Computed values

Formula & Space group & Theory & Volume [Å³ per atom] & experiment \\
\hline
ScAlO$_3$ (scandium aluminate) & I4/mcm & MACE-MPA-0+D3(BJ) (machine-learned potential) & 9.4 & ScAlO3 (Pnma): volume = 9.30 Å³/atom (diffraction) \\